Q: What does PET-OMAD-S (machine-learned potential) give for ordered PdGe0.5Si0.5 in Pmn21, no. 31 ((010) biaxial strain, ε = -3%)?
A: The volume is 14.8 Å³/atom.

Task: estimate the PBE+D3(BJ) result for the potassium arsenide K4As3 in Cmcm, no. 63 (remark: doubtful: it includes the strain energy of another functional's geometry).
Answer: formation energy -0.43 eV/atom

Q: What does r2SCAN give for As2Sn2O7 in Fd-3m, no. 227?
A: The hole mass (harmonic mean over directions) is 2.977 m_e.

Q: What does PBEsol give for yttrium monoaluminate in R3, no. 146?
A: The formation energy is -3.22 eV/atom.
Measurements on YAlO3 (perovskite, Pnma) find a formation enthalpy of -1813.4 kJ/mol (298 K).

Task: estimate the PBE+U result for Hg2Fe2Nb2O9 in P-3c1.
Answer: net magnetic moment 0.00 μB/atom

Task: estimate the PBE result for the cobalt silver carbide CoAgC2 in Amm2, no. 38.
Answer: formation energy 0.75 eV/atom

Q: What does PBE+D3(BJ) give for rock-salt caesium chloride in Fm-3m, no. 225 (at a pressure of 1 GPa)?
A: The calculated smallest direct gap is 5.203 eV.
Experimentally, CsCl (Pm-3m) at ambient pressure has a band gap of 8.3 eV.

Q: What does PBE give for Na3PS2Se2 in Fmm2, no. 42?
A: The lowest optical phonon at the zone centre (negative if imaginary) is 64.15 cm⁻¹ and the mean electronic relative permittivity is 4.585.

Task: estimate the revPBE+D3(BJ) result for the indium aluminum sulfide InAlS3 in Cm, no. 8.
Answer: mean electron effective mass 0.36 m_e

Q: What does PBE give for the zirconium titanium selenide Zr2TiSe6 in P-3m1, no. 164?
A: The density of states within about 0.2 eV of the Fermi level is 0.469 states/eV per atom.

Q: What does PBEsol give for the strontium niobium titanium oxide Sr3Nb2TiO9 in P-3m1, no. 164?
A: The volume is 12.6 Å³/atom.

Task: estimate the PBE result for the lanthanum yttrium lutetium oxide LaYLu2O6 in R32, no. 155 (at a pressure of 8 GPa).
Answer: volume 13.9 Å³/atom

Task: estimate the PBE result for intermetallic ScCd4 in I4/m, no. 87 (under uniaxial strain of -3% in the [001] direction, other dimensions fixed).
Answer: density of states at the Fermi level 0.534 states/eV per atom

Task: estimate the rigid-ion Morse (force field) result for Si2GeO6 in C2 (-0.5% uniaxial strain along [010]).
Answer: volume 13.7 Å³/atom

Q: What does GFN1-xTB (tight binding) give for the ruthenium cobalt nickel silicide RuCoNi2Si8 in Cmmm, no. 65 ((001) biaxial strain, ε = +2.25%)?
A: The volume is 15.0 Å³/atom.

Q: What does LAK give for the niobium phosphide Nb5P6 in P63/mcm, no. 193?
A: The density of states within about 0.4 eV of the Fermi level is 0.413 states/eV per atom.

Q: What does rSCAN give for the scandium lanthanum indium oxide ScLa2InO6 in R3, no. 146?
A: The calculated smallest direct gap is 4.954 eV.

Task: estimate the PBE+D3(BJ) result for 1T-tin(IV) sulfide ((0001) biaxial strain, ε = -1.2%) (remark: without LO-TO splitting).
Answer: highest zone-center phonon frequency 343 cm-1
Experiment gives unstrained SnS2 (P-3m1) a highest zone-centre phonon of 339 cm⁻¹ (single crystal, room-temperature far-infrared reflectivity).

Task: estimate the PBEsol result for intermetallic Cu3Sn in P63/mmc, no. 194.
Answer: formation energy -0.03 eV/atom
Experiment gives Cu3Sn (phase not stated) a formation enthalpy of -8 kcal/mol (298 K).

Task: estimate the LDA result for ordered CuIn0.5Ga0.5O2 in P2/m, no. 10 (under uniaxial strain of -3% in the [100] direction, other dimensions fixed).
Answer: mean distance to the nearest neighbour 1.859 Å, shortest distance from In to its first shell of neighbours 2.118 Å and longest distance from In to its first shell of neighbours 2.128 Å

Task: estimate the HSE06@PBE result for Cs2Pb2Cl3Br3 in P-4m2.
Answer: calculated band gap 2.62 eV
As measured, CsPbBr1.5Cl1.5 (alloy, Pnma) has a band gap of 2.6 eV (diffuse reflectance).

Q: What does PET-MAD-S 1.6 (machine-learned potential) give for GeSn5N8 in Pm?
A: The formation energy is 0.17 eV/atom.

Q: What does PBE give for hexagonal zinc(II) selenide?
A: The calculated band gap is 1.20 eV.
Measurements on it find a band gap of 2.83 eV (wurtzite, 300 K).

Task: estimate the PBEsol result for Zn3SeTe2 in P3m1, no. 156 (biaxially strained by +2% in the (0001) plane, cell otherwise fixed).
Answer: calculated band gap 0.60 eV

Q: What does PBEsol give for intermetallic Fe4Co in Fmmm, no. 69 ([100] axis strained uniaxially by +3%)?
A: The spin polarisation near the Fermi level is 4.87 %, the largest spin moment on one atom is 2.396 μB, the energy relative to the unstrained cell is 4.932 meV/atom and the uniaxial stress, positive in tension is 4.837 GPa.

Q: What does r2SCAN give for TaHfN2 in P3m1?
A: The volume is 13.8 Å³/atom.

Q: What does PBEsol give for ordered Cs0.6Na0.4Br in I4/mmm, no. 139?
A: The formation energy is -1.71 eV/atom.

Q: What does SCAN give for CrAl3O6 in R3 (at 1.5 GPa)?
A: The net magnetic moment is 0.30 μB/atom.

Q: What does PBE+D3(BJ) give for VPtS2Se2 in C2/m, no. 12?
A: The net magnetic moment is 0.20 μB/atom.

Q: What does HSE06@PBE give for ordered Cd0.5Zn0.5S in I-42d, no. 122?
A: The calculated smallest direct gap is 2.401 eV.

Q: What does r2SCAN give for cubic perovskite caesium lead iodide?
A: The formation energy is -1.32 eV/atom.
In the lab, CsPbI3 (Pnma) shows a formation enthalpy of -538.9 kJ/mol (solution calorimetry in DMSO).

Q: What does PBEsol give for cubic perovskite rubidium trifluorozincate in Pm-3m, no. 221 ((110) biaxial strain, ε = +2%) (remark: doubtful)?
A: The hole mass (harmonic mean over directions) is 1.232 m_e.